First-principles data

Q: What does PBE0@PBE give for a (11-20) film of CsKBr2 (about 7 Å thick, with Tl for the outermost Cs)?
A: The ionization potential is 6.78 eV.

Q: What does MACE-MPA-0+D3(BJ) (machine-learned potential) give for CdHg3Br8 (space group Pmm2)?
A: The highest zone-centre vibration of the computed cell is 180.2 cm⁻¹.

Q: What does PBE give for a (110) slab of palladium (d_slab = 4.2 Å)?
A: The mean distance to the nearest neighbour is 2.681 Å, the distance between the film's outermost nuclei is 2.646 Å and the shortest distance between two atoms is 2.646 Å.

Task: estimate the PBE result for FeCo2Pd (space group P4mm).
Answer: lowest optical phonon at the zone centre (negative if imaginary) 108.2 cm⁻¹

Task: estimate the PBEsol result for Al2AsSb (space group Cm).
Answer: shear modulus (Hill average) 32.90 GPa and Young's modulus (Hill average) 83.63 GPa

Q: What does PBEsol give for a (010) slab of monoclinic ordered PtSe0.5Te1.5 (space group Cm, #8) (d_slab = 4.0 Å)?
A: The density of states within about 0.2 eV of the Fermi level is 0.669 states/eV per atom.

Q: What does PBE give for the (101) surface of LaFe2P2 (space group I4/mmm) (7.1 Å film) (remark: doubtful)?
A: The work function is 4.57 eV.

Q: What does PBEsol give for the Al_Cd defect (site 2 of 3) in trigonal Cd3Zn3S4Se2 (space group P3m1, #156) (1 of 9 replaced) (remark: doubtful)?
A: The substitution energy is 0.09 eV.

Q: What does PBEsol give for the Pb_Al defect in orthorhombic AlBN2 (space group Pmc2_1, #26) (1 of 8 replaced)?
A: The net spin moment of the cell is 0.991 μB and the largest spin moment on one atom is 0.172 μB.

Q: What does LDA (VWN) give for 1T-chromium ditelluride?
A: The magnetic moment is 0.80 μB/atom.
When it is measured, the saturation moment per atom is 0.5667 μB.

Q: What does MACE-MPA-0 (machine-learned potential) give for hexagonal Ni2As (space group P-62m, #189)?
A: The elastic constant C44 is 8.41 GPa, the highest zone-centre vibration of the computed cell is 272.8 cm⁻¹, the Poisson's ratio (Hill average) is 0.445, the longitudinal speed of sound in a polycrystal is 4.601 km/s, the transverse speed of sound in a polycrystal is 1.452 km/s and the elastic Debye temperature is 211.4 K.

Q: What does PBEsol give for the Ge_Si defect in cubic trichromium silicide (space group Pm-3n, #223) (1 of 8 replaced)?
A: The substitution energy is 0.91 eV.

Task: estimate the MACE-MPA-0 (machine-learned potential) result for monoclinic YScInN3 (space group P2/m, #10).
Answer: bulk modulus 166 GPa

Task: estimate the PBEsol result for rhombohedral Mg2In3AlO8 (space group R-3m, #166).
Answer: hole mass (harmonic mean over directions) 1.303 m_e

Task: estimate the LAK result for a (100) slab of monoclinic GaAlO3 (d_slab = 17.7 Å).
Answer: ionization potential 7.25 eV

Task: estimate the PBE result for the neutral H_i defect in FeB-type titanium monosilicide (space group Pnma, #62) (32-atom supercell).
Answer: largest shift of a host atom 0.075 Å

Task: estimate the MACE-MPA-0 (machine-learned potential) result for the (0001) surface of ZnAg3 (space group P63/mmc) (11.6 Å film).
Answer: surface energy 0.72 J/m2

Q: What does PBEsol give for the (11-20) surface of Zn2SSe (space group R3m) (7.8 Å film)?
A: The mean distance to the nearest neighbour is 2.303 Å, the distance between the film's outermost nuclei is 6.435 Å and the shortest distance between two atoms is 2.253 Å.

Task: estimate the r2SCAN+D3(BJ) result for the C_N defect (site 2 of 3) in rhombohedral ordered Hf0.2Ti0.8N (space group R-3m, #166) (1 of 20 replaced).
Answer: density of states within about 0.4 eV of the Fermi level 0.374 states/eV per atom

Q: What does HSE06@PBE give for a sheet of orthorhombic GeS (space group Pnma) (2 layers)?
A: The ionization potential is 5.29 eV.
In the lab, GeS (orthorhombic (GeS-type, Pnma)) shows an ionisation energy of 5.7 eV (photoemission).

Q: What does r2SCAN+rVV10 give for a (11-20) slab of rhombohedral PbCdTe2 (space group R-3m, #166) (d_slab = 6.7 Å)?
A: The electron affinity is 4.47 eV.

Task: estimate the r2SCAN+rVV10 result for orthorhombic Hf2ZrSnO8 (space group Pmmm, #47) (remark: doubtful: it includes the strain energy of another functional's geometry).
Answer: energy of mixing from HfSnO4 and HfZrO4 in the Pmmm structure 2.657 meV/atom

Q: What does HSE06@PBE give for a sheet of PbSnI6 (space group R3) (1 layer)?
A: The electron affinity is 5.15 eV.

Q: What does PET-OMAD-S (machine-learned potential) give for a (010) slab of orthorhombic Nb3V2N5 (space group Amm2, #38) (d_slab = 21.4 Å)?
A: The surface energy is 3.01 J/m2.

Task: estimate the PBEsol result for orthorhombic ScSbGa2YN5 (space group Imm2, #44).
Answer: density 5.356 g/cm³, mean distance to the nearest neighbour 2.081 Å, lattice constant a 3.391 Å, lattice constant b 3.424 Å, lattice constant c 24.84 Å and mean distance from Sc to its 4 nearest neighbours 2.089 Å

Task: estimate the PBEsol+D3(BJ) result for a sheet of As2Sb2SeS5 (remark: doubtful).
Answer: electron affinity 4.64 eV

Task: estimate the LDA result for a (001) slab of low cristobalite (silica) (d_slab = 5.3 Å) (remark: doubtful: it includes the strain energy of another functional's geometry).
Answer: surface energy 2.27 J/m2
When SiO2 (amorphous) is measured, the mean surface energy is 0.259 J/m² (296 K, surface in air, HF solution calorimetry).

Task: estimate the PBEsol result for the N_O defect in double perovskite Ba2ZnMoO6 (1 of 24 replaced).
Answer: computed widest gap near the Fermi level 1.627 eV and computed gap between filled and empty levels 0.000 eV

Task: estimate the SevenNet-0 (machine-learned potential) result for the F_O defect in trigonal titanium dioxide (space group P3_121, #152) (1 of 18 replaced).
Answer: substitution energy 0.24 eV

Q: What does LDA give for the neutral V_S defect (site 3 of 4) in monoclinic ordered Hg0.25Zn0.75S (space group Pm, #6) (+2% biaxial strain in the (010) plane ({11-20} of the parent hexagonal lattice), 32-atom supercell, relative to the pure elements) (remark: doubtful: it includes the strain energy of another functional's geometry)?
A: The formation energy is 4.11 eV.

Task: estimate the PBE result for the neutral V_In defect in rhombohedral InAlO3 (space group R3c, #161) (40-atom supercell).
Answer: net spin moment of the cell 3 μB and largest spin moment on one atom 0.394 μB

Q: What does rev-vdW-DF2 give for a two-dimensional crystal of rhombohedral carbon (space group R-3m, #166) (5 ML)?
A: The work function is 4.46 eV.
As measured, C (P63/mmc) has a work function of 4.8 eV (film, 7 layers, Kelvin probe force microscopy in ultra-high vacuum).